First-principles data

When RuAuO3 in Pmmm, #47 is calculated with r2SCAN+rVV10, the volume is 11.7 Å³ per atom. When Ta4AuIn3 in P4/mmm is calculated with DFT (r2SCAN), the volume is 18.8 Å³ per atom. When BaCu3O4 in Cmmm, #65 is calculated with DFT (r2SCAN), the volume is 14.9 Å³ per atom. Measurements on it find a volume of 14.97 Å³/atom (diffraction). We ran DFT-PBEsol on LaSCl in Pnma and found that its volume is 22.9 Å³ per atom. When LaSCl (Pbcm) is measured, the volume is 28.01 Å³/atom (diffraction). We ran DFT (r2SCAN) on Sr2AgO4 in I4/mmm and found that its volume is 14.5 Å³ per atom. We ran DFT-PBEsol on Ti2N2Se in P-3m1, #164 and found that its volume is 12.6 Å³ per atom. When NbPtS3Se in P3m1, #156 is calculated with r2SCAN+D3(BJ), the volume is 19.5 Å³ per atom. When KRb2CuO2 in I4/mmm, #139 is calculated with SevenNet-l3i5 (machine-learned potential), the volume is 24.3 Å³ per atom. We ran DFT (r2SCAN) on dicesium pentafluoroaluminate in P4/mmm, #123 and found that its volume is 20.8 Å³ per atom. In the lab, Cs2AlF5 (Pmn21) shows a volume of 19.29 Å³/atom (295 K, diffraction). When MgCd3S4 in C2/m, #12 is calculated with DFT (r2SCAN), the volume is 19.7 Å³ per atom. We ran DFT (r2SCAN) on Al5AsSb4 in I-4, #82 (at 1.5 GPa) and found that its volume is 27.4 Å³ per atom. When Cu2ZnIn2Se5 in Cm, #8 is calculated with hybrid DFT (HSE06), the volume is 24.5 Å³ per atom.